First-principles data

## Te (P3121), Sn substituting for Te, 1 in 27
hybrid DFT (HSE06) results
calculated largest energy gap near the Fermi level: 0.262 eV
calculated HOMO-LUMO gap: 0.000 eV
measured: undoped Te (P3121): band gap = 0.33 eV